First-principles data

formula, symmetry, case, method, remark, result, experiment
chromium iridium silicide (CrIr₃Si₄), R3, -, PBE, -, average DOS within approximately ±0.2 eV of the Fermi level 0.648 states/eV per atom; spin polarisation near the Fermi level 16.58 %; largest single-site spin moment (m_max) 0.397 μ_B, -
titanium vanadium oxide (TiVO₄), Cmmm, -, r2SCAN, -, average DOS within approximately ±0.2 eV of the Fermi level 0.445 states/eV per atom; spin polarisation near the Fermi level 100 %; largest single-site spin moment (m_max) 0.889 μ_B, -
zirconium tungsten carbide (Zr₄WC₅), R3̄m, -, r2SCAN, -, average DOS within approximately ±0.2 eV of the Fermi level 0.210 states/eV per atom, -
Zr₂S₂SeTe, P3m1, -, vdW-DF-cx, -, average DOS within approximately ±0.2 eV of the Fermi level 0.192 states/eV per atom, -
Pt₂Te₂SeS, P3m1, -, PBE+D3(BJ), -, average DOS within approximately ±0.2 eV of the Fermi level 0.302 states/eV per atom; orientationally averaged unscreened plasma frequency 3.477 eV; ω_p (basal plane) 3.671 eV; unscreened plasma frequency along c 3.053 eV; ρ × λ (directional average) 23.70 10⁻¹⁶ Ω m²; in-plane ρλ product 22.23 10⁻¹⁶ Ω m², -
Co2PtAl2, I4/mmm, -, LDA, -, average DOS within approximately ±0.2 eV of the Fermi level 0.966 states/eV per atom; spin polarisation near the Fermi level -65.27 %; largest single-site spin moment (m_max) 1.289 μ_B, -
NiIn2, P-3m1, -, RPBE, -, average DOS within approximately ±0.2 eV of the Fermi level 0.589 states/eV per atom; average v_F 6.159 10⁵ m/s, -
Ti5Al2C3, R-3m, +1% biaxial strain in the (0001) plane, LDA, -, average DOS within approximately ±0.2 eV of the Fermi level 0.305 states/eV per atom; strain-induced change in total energy 3.114 meV/atom; mean biaxial stress (tension positive) 3.939 GPa, -
body-centered cubic Sr, -, -, PBE, -, average DOS within approximately ±0.2 eV of the Fermi level 1.301 states/eV per atom; average v_F 2.726 10⁵ m/s; G_H 6.28 GPa; polycrystalline Young's modulus (Hill) 16.06 GPa; elastic tensor component C11 14.06 GPa; elastic tensor component C12 11.14 GPa, "Sr (Fm-3m): Young's modulus 15.7 GPa; Sr (α (fcc), Fm-3m): shear modulus 6.2 GPa"
TaVCN, R3m, on the lattice of TaNbCN, PBEsol, -, average DOS within approximately ±0.2 eV of the Fermi level 0.498 states/eV per atom; average v_F 4.095 10⁵ m/s, -
WPI, P-6m2, -, PBE+D3(BJ), -, average DOS within approximately ±0.2 eV of the Fermi level 0.550 states/eV per atom, -
zincblende TaC, -, -, PBE, -, average DOS within approximately ±0.2 eV of the Fermi level 0.351 states/eV per atom; average v_F 7.030 10⁵ m/s; G_H 85.57 GPa; polycrystalline Young's modulus (Hill) 228.1 GPa; ΔE relative to the B1 phase 543.1 meV/atom, "TaC (B1, Fm-3m): shear modulus 220 GPa (300 K); TaC (Fm-3m): Young's modulus 560 GPa"
fcc Pd, -, -, PBE, -, average DOS within approximately ±0.2 eV of the Fermi level 2.265 states/eV per atom; average v_F 2.768 10⁵ m/s, -
MnPtNi6, Fm-3m, +2.25% uniaxial strain along [001], PBEsol, -, "average DOS within approximately ±0.2 eV of the Fermi level 1.229 states/eV per atom; largest single-site spin moment (m_max) 3.439 μ_B; strain-induced change in total energy 3.052 meV/atom; σ (uniaxial, tension positive) 3.978 GPa", -
strontium indium vanadium oxide (Sr₂InVO₆), P4/mmm, -, r2SCAN, -, average DOS within approximately ±0.2 eV of the Fermi level 0.076 states/eV per atom, -
LiCu2P2, I4/mmm, -, LDA, -, average DOS within approximately ±0.2 eV of the Fermi level 0.182 states/eV per atom, -
mercury zinc bismuth chloride (HgZnBiCl), P3m1, -, PBEsol, -, average DOS within approximately ±0.2 eV of the Fermi level 0.239 states/eV per atom; average v_F 4.259 10⁵ m/s, -
Cu₃PS₄, Pm, +1.6% isotropic strain within the (001) plane, rVV10, -, average DOS within approximately ±0.2 eV of the Fermi level 0.426 states/eV per atom, -
Ni-Pt-Pd compound Ni₂PtPd, C2/m, -, WC, -, average DOS within approximately ±0.2 eV of the Fermi level 1.480 states/eV per atom; average v_F 2.578 10⁵ m/s; spin polarisation near the Fermi level -70.41 %; largest single-site spin moment (m_max) 0.785 μ_B, -
tantalum zirconium carbide (TaZrC), P3m1, in the TaVC lattice, PBEsol, -, average DOS within approximately ±0.2 eV of the Fermi level 0.591 states/eV per atom; average v_F 4.089 10⁵ m/s, -
strontium zinc germanide (SrZn₂Ge₂), I4/mmm, at 0.5 GPa, PBEsol, -, average DOS within approximately ±0.2 eV of the Fermi level 0.236 states/eV per atom, -
Ti-Ag compound TiAg₃, Pm3̄m, -, PBEsol, doubtful, average DOS within approximately ±0.2 eV of the Fermi level 1.379 states/eV per atom; elastic tensor component C11 119.7 GPa; elastic tensor component C12 110.0 GPa; largest single-site spin moment (m_max) 1.288 μ_B; Poisson's ratio from the Hill-averaged bulk and shear moduli 0.417, -
hafnium zirconium titanium selenide (HfZrTiSe₆), P3m1, -, PBEsol, -, average DOS within approximately ±0.2 eV of the Fermi level 0.482 states/eV per atom, -
NbW, Cmmm, -0.75% uniaxial strain along [010], PBEsol, -, "average DOS within approximately ±0.2 eV of the Fermi level 0.606 states/eV per atom; average v_F 7.683 10⁵ m/s; strain-induced change in total energy 0.691 meV/atom; σ (uniaxial, tension positive) -1.601 GPa", -
barium manganese iron oxide (Ba₂MnFeO₆), P4/mmm, -, PBE, -, average DOS within approximately ±0.2 eV of the Fermi level 0.280 states/eV per atom; spin polarisation near the Fermi level 66.20 %; largest single-site spin moment (m_max) 3.055 μ_B, -
B2 AlRu, Pm-3m, -, PW91, -, average DOS within approximately ±0.2 eV of the Fermi level 0.814 states/eV per atom; average v_F 5.441 10⁵ m/s; G_H 105.0 GPa; polycrystalline Young's modulus (Hill) 269.0 GPa; elastic tensor component C11 316.8 GPa; elastic tensor component C12 148.5 GPa, "shear modulus 106 GPa (polycrystal, experimental column of Table 8), Young's modulus 271 GPa (polycrystal, experimental column of Table 8)"
nickel indium bismuth antimonide (Ni₆In₂BiSb), Pmm2, -1% isotropic strain within the (100) plane, PBEsol, -, average DOS within approximately ±0.2 eV of the Fermi level 0.570 states/eV per atom; strain-induced change in total energy 1.953 meV/atom; mean biaxial stress (tension positive) -2.105 GPa, -
Ge₂SbGaTe₅, P3m1, -, LDA, -, average DOS within approximately ±0.2 eV of the Fermi level 0.301 states/eV per atom, -
Hf₂SiC₃, Cm, -, PBEsol, -, average DOS within approximately ±0.2 eV of the Fermi level 0.344 states/eV per atom, -
zirconium nitride (ZrN), P6₃/mmc, -1.5% isotropic strain within the (0001) plane, PBE, -, average DOS within approximately ±0.2 eV of the Fermi level 0.278 states/eV per atom, -
GeSi₂C₂Sn, Cm, -, SCAN, -, average DOS within approximately ±0.2 eV of the Fermi level 0.051 states/eV per atom, -
B2 LuIr, Pm-3m, +1% biaxial strain in the (001) plane, PBEsol+SOC, doubtful, average DOS within approximately ±0.2 eV of the Fermi level 0.238 states/eV per atom; average v_F 2.419 10⁵ m/s, -